Simulation summary

* HfPtSi (001) in Pnma, t_film = 7.6 Å: PBE E_vac − EF 4.1 eV
* NbSe₂ in P6₃/mmc, sheet, 1L nanosheet: r2SCAN near-Fermi-level density of states (DOS, window half-width ≈ 0.2 eV) 0.856 states/eV per atom
* Ni₂HfTiO₆ in R3: CHGNet 0.3.0 (machine-learned potential) cell volume per atom 11 Å^3/atom
* Mo4S5Se3 in P3m1, Fe substituting for Mo (site 3 of 4), 25% Fe: vdW-DF-cx (remark: doubtful: the moment doesn't fit the electron count, so bands are partly filled on this k-mesh) net spin magnetization integrated over the cell 1.353 Bohr magnetons, maximum spin magnetic moment on a single atom 1.397 Bohr magnetons
* L10 NiPt: PBE length of lattice vector a 2.720 Å, c-axis length 3.622 Å, ρ 15.73 g cm⁻³, mean NN distance 2.642 Å, min. internuclear distance 2.642 Å
* Ge3Si7 in P1, Sb substituting for Ge (site 3 of 3), 1 in 9: r2SCAN length of lattice vector a 3.904 Å, cell length b 5.528 Å, c-axis length 10.33 Å, mean distance between the dopant and its 4 nearest neighbours 2.587 Å, ΔV/V (per-atom volumes) 1.293 %
* CaNi₂P₂ (100) in I4/mmm, t_film = 7.7 Å: PBEsol E_vac − EF 3.9 eV
* CdHgZnTe₃ in P3m1: PBEsol heat of formation -0.3 eV/atom
* Zr₂SnPtS₈ in C2/m: rev-vdW-DF2 effective mass of electrons 0.41 m_e
* YNbO₄ in P2₁: MACE-MPA-0 (machine-learned potential) bulk modulus 129 GPa
* CaF2-type NiSi₂ (111), t_film = 6.3 Å: PET-OMat-S (machine-learned potential) E_surf 1.1 J m⁻²
* SnSSe in P3m1, sheet, 5-layer stack: HSEsol computed energy gap 1.2 eV; vs measured: SnSSe (alloy, P-3m1): band gap 1.59 eV (nanostructure, diffuse reflectance)